DFT results

## rhombohedral ZnTlGaO4 (space group R3m), +0.75% (10-10) biaxial strain
PBEsol results
lattice constant c: 26.17 Å
density: 7.752 g/cm³
mean distance to the nearest neighbour: 2.004 Å
shortest distance from Ga to its first shell of neighbours: 1.944 Å
longest distance from Ga to its first shell of neighbours: 1.969 Å
strain normal to the (10-10) plane: -0.878 %

## cubic Ir3Pd (space group Pm-3m), in the Ni3Pd lattice
LDA results
remark: doubtful
mean Fermi velocity: 4.959 10⁵ m/s

## rhombohedral ordered Sn0.2Si0.8 (space group R3m)
r2SCAN+rVV10 results
calculated smallest direct gap: 0.550 eV

## monoclinic Sr3Ni2Ge4O14 (space group C2)
r²SCAN results
largest spin moment on one atom: 1.810 μB

## hexagonal TaPbSe2 (space group P-6m2), uniaxial [11-20] strain of -1%
LDA results
lattice constant a: 3.397 Å
lattice constant c: 9.299 Å
density: 9.822 g/cm³
mean distance to the nearest neighbour: 2.669 Å
shortest distance from Ta to its first shell of neighbours: 2.561 Å
longest distance from Ta to its first shell of neighbours: 2.569 Å
experiment: unstrained TaPbSe2 (P-6m2): a = 3.44, c = 9.35 Å (diffraction)

## rutile FeF2 (space group P42/mnm)
r2SCAN+rVV10 results
largest spin moment on one atom: 3.391 μB
experiment: ordered moment 4 μB (for Fe, 23 K)

## Sr3CrN3 (space group P63/m), +2% uniaxial strain along [1-100]
PET-OMat-S (machine-learned potential) results
energy relative to the unstrained cell: 0.938 meV/atom
uniaxial stress, positive in tension: 0.703 GPa

## monoclinic ordered Cd0.875Hg0.125S (space group Cm)
PBEsol results
density: 5.184 g/cm³
mean distance to the nearest neighbour: 2.526 Å
lattice constant a: 13.46 Å
lattice constant b: 8.267 Å
lattice constant c: 7.160 Å
β of the conventional cell: 90.00 °

## trigonal LaBiLu2O6 (space group P-3m1)
PBE results
hole mass (harmonic mean over directions): 1.688 m_e

## Ta2AsP (space group P-6m2), +1% uniaxial strain along [11-20]
SevenNet-0 (machine-learned potential) results
energy relative to the unstrained cell: 0.743 meV/atom
uniaxial stress, positive in tension: 1.419 GPa

## Ag2ZnSnS4 (space group Pmn21)
LDA results
calculated band gap: 0.36 eV

## tetragonal KCeIrO4 (space group I4mm)
r²SCAN results
net moment: 0.02 μB per atom

## rhombohedral Al6C3P2 (space group R-3m)
PBE results
density of states within about 0.4 eV of the Fermi level: 0.100 states/eV per atom

## orthorhombic AgSb2Au (space group Cmmm)
LDA results
remark: without LO-TO splitting
top optical phonon: 128 cm⁻¹

## trigonal VMoN2 (space group P-3m1), under biaxial strain of +3% in the (0001) plane, other dimensions fixed
PBEsol results
density of states within about 0.2 eV of the Fermi level: 0.505 states/eV per atom
mean Fermi velocity: 4.570 10⁵ m/s
energy relative to the unstrained cell: 39.27 meV/atom
mean in-plane stress, positive in tension: 21.44 GPa

## Cu2InAlTe4 (space group I-4)
HSE06+D3(BJ) results
calculated smallest direct gap: 1.466 eV